Computed values

| Formula | Symmetry | Case | experiment | Theory | Remark | Result |
|---|---|---|---|---|---|---|
| Co3Ir2Rh (11-20) surface | P3m1 | 6.6-Å-thick slab | - | HSE | doubtful | work function 4.37 eV |
| RuSe4W2 | P-1 | - | - | r²SCAN | - | volume 21.7 Å³/atom |
| Mg7In2Ga2 | C2/m | - | - | WC | doubtful: it includes the strain energy of another functional's geometry | formation energy -0.08 eV/atom |
| F7SrTa | P2_1/m | - | - | PET-MAD-S 1.6+D3(BJ) (machine-learned potential) | - | volume 12.9 Å³/atom |
| HfTa2SnSe8 | P2/m | sheet, 1 layer | - | PET-MAD-S 1.6 (machine-learned potential) | doubtful: it includes the strain energy of another functional's geometry | formation energy -0.91 eV/atom |
| Sr2CdTeO6 | C2/m | - | - | HSE | - | formation energy -1.98 eV/atom |
| CuNbTe2 (001) surface | P2_1/m | 13.8-Å-thick slab | - | r2SCAN+SOC | - | density of states within about 0.2 eV of the Fermi level 0.283 states/eV per atom |
| C6Si5Sn | Pmm2 | point defect Ga_Sn, 1-in-6 replacement | - | r²SCAN | - | lattice constant a 3.131 Å; lattice constant b 9.489 Å; lattice constant c 4.469 Å; mean distance from the doped site to its 4 nearest neighbours 2.034 Å; change in volume per atom -0.778 % |
| orthorhombic P2Si | Pnma | - | P2Si (Pa-3): volume = 15.36 Å³/atom (diffraction) | r2SCAN+D3(BJ) | - | volume 20.3 Å³/atom |
| HgSe | Pnma | sheet, 1 layer | - | HSE06+D3 | - | electron affinity 3.78 eV |
| AgLaS2SrTe | Cmcm | point defect S_Ag^{0}, 36-site supercell, all Δμ = 0 relative to the elemental phases | - | HSE | doubtful: it includes the strain energy of another functional's geometry | formation energy 1.99 eV |
| AgScSn | P-6m2 | - | AgScSn (P-62m): volume = 20.94 Å³/atom (293 K, diffraction) | r²SCAN | - | volume 20.9 Å³/atom |